r2SCAN+SOC gives ZnAu2Ba2 (space group C2/m) a DOS within ~0.2 eV of E_F of 0.645 states/eV per atom.
PBEsol+SOC gives UCu2Si2 (space group P4/nmm) a DOS within ~0.2 eV of E_F of 1.458 states/eV per atom, a maximum atom-resolved spin moment of 1.633 μB and a magnitude of the largest atomic orbital magnetic moment of 2.329 μB. Measurements on UCu2Si2 (I4/mmm) find an ordered moment of 2 μB (for U, neutron powder diffraction).
DFT-PBEsol gives CoPuC2 (space group Amm2) (+2.25% (001) biaxial strain, out-of-plane dimension fixed) a DOS within ~0.2 eV of E_F of 1.844 states/eV per atom, an average v_F of 0.767 10⁵ m/s, a degree of spin polarisation around E_F of 88.04 %, a maximum atom-resolved spin moment of 4.434 μB, a ΔE vs. the undeformed cell of 14.12 meV/atom and a mean in-plane normal stress in the tension-positive convention of 8.103 GPa.
v2-sregTM gives WRhNi2 (space group P4/mmm) (on the lattice of TaRhNi2) a DOS within ~0.2 eV of E_F of 1.107 states/eV per atom, an average v_F of 2.404 10⁵ m/s, a degree of spin polarisation around E_F of 15.20 % and a maximum atom-resolved spin moment of 0.347 μB.
DFT-r2SCAN predicts that Al2Mg4Y3 (space group C2/m) has a DOS within ~0.2 eV of E_F of 0.603 states/eV per atom.
MS1 gives CoV (space group Pm-3m) (remark: doubtful: the average over energy may be far from the value at the Fermi level itself, and can even change the other way) a DOS within ~0.2 eV of E_F of 0.502 states/eV per atom.
DFT-r2SCAN gives CuLi8 (space group I4/mmm) (biaxially strained by +1% in the (100) plane) a DOS within ~0.2 eV of E_F of 0.434 states/eV per atom.
DFT-r2SCAN gives FeSbP (space group Pmn21) (on the lattice of RuSbP) a DOS within ~0.2 eV of E_F of 0.235 states/eV per atom, a G_Hill of 82.13 GPa, an isotropic Young's modulus in the Voigt–Reuss–Hill (VRH) scheme of 183.9 GPa, a Poisson's ratio (Hill) of 0.120, an aggregate compressional wave velocity V_P of 5.431 km/s and a v_t (polycrystal) of 3.570 km/s.
TPSS predicts that GaNiTa (space group P-62m) (biaxially strained by +2% in the (0001) plane) has a DOS within ~0.2 eV of E_F of 0.532 states/eV per atom.
rev-vdW-DF2 predicts that BSe (space group P6_3/mmc) has a DOS within ~0.2 eV of E_F of 0.194 states/eV per atom, an average v_F of 10.25 10⁵ m/s, a G_Hill of 82.26 GPa, an isotropic Young's modulus in the Voigt–Reuss–Hill (VRH) scheme of 194.4 GPa, a structural energy difference relative to the R3m form of 1133 meV/atom and a Poisson's ratio (Hill) of 0.182.
DFT-r2SCAN gives Ta3V2TiGe3 (space group Amm2) (applied [001]–[100] shear of +6.75%) a DOS within ~0.2 eV of E_F of 0.511 states/eV per atom, a degree of spin polarisation around E_F of 46.17 % and a maximum atom-resolved spin moment of 1.311 μB.
rev-vdW-DF2 predicts that CuMgO2 (space group I4mm) has a DOS within ~0.2 eV of E_F of 0.195 states/eV per atom, an average v_F of 6.171 10⁵ m/s, an elastic modulus C11 of 289.9 GPa, an elastic modulus C12 of 83.64 GPa, an elastic modulus C13 of 2.32 GPa and an elastic modulus C33 of 23.96 GPa.
rev-vdW-DF2 predicts that Pd2Si (space group P-62m) (+2% (10-10) biaxial strain, out-of-plane dimension fixed) has a DOS within ~0.2 eV of E_F of 0.226 states/eV per atom.
mBEEF gives Ba2Rh2Zn (space group R-3m) a DOS within ~0.2 eV of E_F of 0.611 states/eV per atom.
optB88-vdW predicts that Hf3Te2 (space group I4/mmm) has a DOS within ~0.2 eV of E_F of 0.463 states/eV per atom.
rev-vdW-DF2 gives MoTiS2Te2 (space group P-6m2) (+2.25% (0001) biaxial strain, out-of-plane dimension fixed) a DOS within ~0.2 eV of E_F of 0.649 states/eV per atom, a degree of spin polarisation around E_F of 32.68 %, a maximum atom-resolved spin moment of 0.189 μB, a ΔE vs. the undeformed cell of 10.08 meV/atom and a mean in-plane normal stress in the tension-positive convention of 3.449 GPa.